Simulation summary

When UTaO5F (P21/c) is calculated with r2SCAN+rVV10, the magnetization M is 0.00 μB per atom.
We ran r2SCAN meta-GGA on Sb2O5 (C2/c, monoclinic) and found that its magnetization M is 0.00 μB per atom.
We ran r2SCAN+rVV10 on In3TaSe4 (I-43m, cubic) and found that its magnetization M is 0.00 μB per atom.
When Sr2Pt2Cd (Immm) is calculated with r2SCAN meta-GGA, the magnetization M is 0.00 μB per atom.
When Pd2B (I4/mcm, tetragonal) is calculated with DFT (PBE), the magnetization M is 0.00 μB per atom.
When Rh2TiAl (Fm-3m, cubic) is calculated with r2SCAN meta-GGA, the magnetization M is 0.00 μB per atom.
When NiGaGe (F-43m, cubic) is calculated with r2SCAN meta-GGA, the magnetization M is 0.00 μB per atom.
We ran r2SCAN meta-GGA on RaBaO2 (Pmmn, orthorhombic) and found that its magnetization M is 0.00 μB per atom.
When B1 CeN is calculated with DFT (PBE), the magnetization M is 0.16 μB per atom.
We ran r2SCAN meta-GGA on Ba2YAlPo5 (Cmc21, orthorhombic) and found that its magnetization M is 0.00 μB per atom.
We ran r2SCAN meta-GGA on W5Al2C4 (R3m) and found that its magnetization M is 0.00 μB per atom.
We ran r2SCAN meta-GGA on RuIr2Si2 (P-3m1) and found that its magnetization M is 0.00 μB per atom.
We ran r2SCAN meta-GGA on Ni5Al3Si7 (C2, monoclinic) and found that its magnetization M is 0.00 μB per atom.
We ran r2SCAN meta-GGA on Ca2Pd2Cd (Immm, orthorhombic) and found that its magnetization M is 0.00 μB per atom.
We ran r2SCAN+rVV10 on K3Na3Tb2Cl12 (Ia-3d, cubic) (remark: 4f moments left out) and found that its magnetization M is 0.00 μB per atom.
We ran r2SCAN meta-GGA on Lu3InC (Pm-3m, cubic) and found that its magnetization M is 0.00 μB per atom.
We ran DFT (PBE) on CsPt2Sn (R-3m, rhombohedral) and found that its magnetization M is 0.00 μB per atom.
When Tl3SbO3 (P21/c, monoclinic) is calculated with r2SCAN+rVV10, the magnetization M is 0.00 μB per atom.
When L10 FeNi (P4/mmm) is calculated with r2SCAN meta-GGA, the magnetization M is 1.76 μB per atom. Experiment gives Fe0.5Ni0.5 (alloy, Fm-3m) a saturation moment per atom of 1.65 μB (magnetisation).
When LiMgPd (Pbam, orthorhombic) is calculated with r2SCAN meta-GGA, the magnetization M is 0.00 μB per atom.
We ran r2SCAN meta-GGA on BiTh2N2 (I4/mmm, tetragonal) and found that its magnetization M is 0.00 μB per atom.
We ran r2SCAN meta-GGA on Mg4RhPt (P4/mmm) and found that its magnetization M is 0.00 μB per atom.
When Th3Ni4I (P-6m2, hexagonal) is calculated with r2SCAN+rVV10, the magnetization M is 0.00 μB per atom.
We ran rev-vdW-DF2 on SrIF (P4/nmm) and found that its magnetization M is 0.00 μB per atom.